r²SCAN+rVV10 gives a sheet of monoclinic WMoSe4 (space group C2/m, monoclinic) (N = 3 layers) an ionization potential of 5.14 eV.
As measured, GeS (orthorhombic layered, Pnma) has an ionisation energy of 5.74 eV (XPS). vdW-DF-cx gives a sheet of orthorhombic GeS (space group Pnma, orthorhombic) (N = 3 layers) an ionization potential of 4.98 eV.
PBE+D3 predicts that the (100) surface of SnCO4 (space group I-4) (4.8 Å film) has an ionization potential of 7.81 eV.
DFT-PBE predicts that the (100) surface plane of orthorhombic In3PAs2 (space group Imm2, orthorhombic) (d_slab = 6.4 Å) has an ionization potential of 4.92 eV.